Calculated properties

Within PET-OMat-S (machine-learned potential), Sn2CuAu2Ni (Immm) (pressure: 4 GPa) (remark: without LO-TO splitting) is found to have a highest phonon wavenumber at q = 0 (without LO–TO splitting) of 193 cm⁻¹.

Within HSE06, TlAgTe (Pnma) is found to have a theoretical minimum direct energy gap of 1.251 eV.

ZnZrSc2 (P4/mmm) was studied in PET-MAD-S 1.6 (machine-learned potential), where its VRH shear modulus G equals 34.87 GPa, its VRH Young's modulus equals 88.83 GPa, its elastic modulus C11 equals 109.1 GPa, its elastic modulus C12 equals 43.14 GPa, its elastic modulus C13 equals 48.94 GPa and its elastic modulus C33 equals 89.59 GPa.

Within PBEsol, PtSnVSe6 (Cm) is found to have a density of electronic states g(E) within roughly 0.2 eV on either side of the Fermi level of 0.499 states/eV per atom, a spin polarization P close to the Fermi level of 70.72 % and a highest spin magnetic moment among all atomic sites of 1.317 μ_B.

Within LDA, Sc2S3 (discandium trisulfide) (C2/m) (-1.5% uniaxial strain parallel to [010]) is found to have an energy relative to the unstrained structure of 1.772 meV/atom and an axial stress under uniaxial loading (tensile positive) of -1.926 GPa.

Within PBEsol, In3Ga3P4Sb2 (P3m1) (+4.5% shear strain between [11-20] and [1-100]) (remark: without LO-TO splitting) is found to have a highest phonon wavenumber at q = 0 (without LO–TO splitting) of 349 cm⁻¹.

Zn2ZrTi (Fm-3m) was studied in PBEsol+DMFT, where its highest long-lived on-site d-electron moment in the paramagnetic (PM) phase equals 0.242 μ_B, its maximum instantaneous local moment of a d shell equals 1.743 μ_B and its quasiparticle mass enhancement equals 1.194.

Ti3SSe3Te2 (P3m1) was studied in r2SCAN+D3(BJ), where its lowest q = 0 optical phonon frequency ν_opt (minus sign if imaginary) equals 22.57 cm⁻¹.

ZnBeS2 (P3m1) was studied in LDA, where its hole effective mass mh* harmonically averaged over directions equals 0.531 m0.

Within r²SCAN, ZnPtSrSi2 (F222) is found to have a cell length a of 5.957 angstrom, a cell parameter along the b axis of 5.983 angstrom, a c-axis length of 10.29 angstrom, a mass per unit volume of 7.325 g/cc, a mean nearest-neighbor separation of 2.627 angstrom and an average bond length from Pt to its 4 closest atoms of 2.502 angstrom.

Within r²SCAN, AlGa2In2Sb5 (R3m) is found to have a formation enthalpy of -0.22 eV/atom.

Cd3ZnMg2Se4Te2 (P1) was studied in PBEsol, where its average bond length from Cd to its 4 closest atoms equals 2.689 angstrom.

Ba2SrAs2 (P-3m1) was studied in HSE06, where its cell length a equals 5.453 angstrom, its c-axis length equals 7.088 angstrom, its mass per unit volume equals 4.658 g/cc, its mean nearest-neighbor separation equals 3.273 angstrom, its shortest As nearest-neighbour distance equals 3.223 angstrom and its longest center-to-vertex distance in the As coordination polyhedron equals 3.617 angstrom.

CsPbBr3 (caesium lead bromide) (Cmcm) (+3.6% isotropic strain within the (010) plane) was studied in r²SCAN, where its longest center-to-vertex distance in the Br coordination polyhedron equals 3.075 angstrom and its perpendicular strain ε⊥ along the (010) normal equals -5.814 %.

Within optB86b-vdW, NbSiC (P4/nmm) is found to have a density of electronic states g(E) within roughly 0.2 eV on either side of the Fermi level of 0.485 states/eV per atom.

2H-CuAlO2 (P63/mmc) (+0.8% biaxial strain in the (10-10) plane) was studied in r²SCAN (remark: without LO-TO splitting), where its highest phonon wavenumber at q = 0 (without LO–TO splitting) equals 851 cm⁻¹. When unstrained CuAlO2 (rhombohedral delafossite, R-3m) is measured, the highest zone-centre phonon is 767.2 cm⁻¹ (Raman spectroscopy).

Sr2AlTaO6 (strontium aluminum tantalate) (R-3) was studied in vdW-DF3-opt2, where its mean atomic volume equals 11.9 A^3/atom.

PtNbHf2 (Fm-3m) was studied in rMS-RPBEl, where its density of electronic states g(E) within roughly 0.2 eV on either side of the Fermi level equals 1.068 states/eV per atom and its ⟨vF⟩ equals 2.891 10⁵ m/s.

Ti5W4 (P-3m1) was studied in r²SCAN, where its density of electronic states g(E) within roughly 0.2 eV on either side of the Fermi level equals 1.198 states/eV per atom.

Within BEEF-vdW, Zr3HfC2N2 (Cmmm) is found to have a density of electronic states g(E) within roughly 0.2 eV on either side of the Fermi level of 0.263 states/eV per atom.

Within r2SCAN+rVV10, YScSe2 (P4/mmm) is found to have a formation enthalpy of -1.92 eV/atom.

Cs3NbSe3Te (R3m) was studied in r2SCAN+D3(BJ), where its mean atomic volume equals 40.9 A^3/atom.

Within r2SCAN+SOC, B6N2P2SbAs (P1) (remark: doubtful: it includes the strain energy of another functional's geometry) is found to have a formation enthalpy of -0.17 eV/atom.

Within r²SCAN, Rh6AlHf2Sc3 (Immm) ((010) in-plane biaxial strain of -3.6%, no out-of-plane cell relaxation) (remark: without LO-TO splitting) is found to have a highest phonon wavenumber at q = 0 (without LO–TO splitting) of 316 cm⁻¹.

Within PBEsol, GaInSb2 (P2/m) is found to have a formation enthalpy of 0.06 eV/atom.

Within DD-PBE0, K2YO6I (Fm-3m) is found to have a theoretical band gap of 5.65 eV.

NiPd2Sc3 (P4/mmm) was studied in HSE06, where its formation enthalpy equals -0.87 eV/atom.

SnIrHfLi (F-43m) was studied in LDA, where its bulk modulus B0 equals 168 GPa.

Within PBEsol, ScY2ZnN (P4/mmm) is found to have a mean atomic volume of 19.5 A^3/atom.

Ag3AuSn (Cm) was studied in MACE-MPA-0 (machine-learned potential), where its transverse acoustic velocity vT in polycrystalline form equals 1.228 km s⁻¹ and its θD from the mean sound velocity equals 154.7 K.

GaNiP (F-43m) was studied in HSE06, where its theoretical band gap equals 0.00 eV.

Within DD-RSH-CAM, TiAl2MgO6 (R3) (uniaxial ε_[0001] = -3.6%, ε⊥ = 0) is found to have a theoretical band gap of 7.14 eV.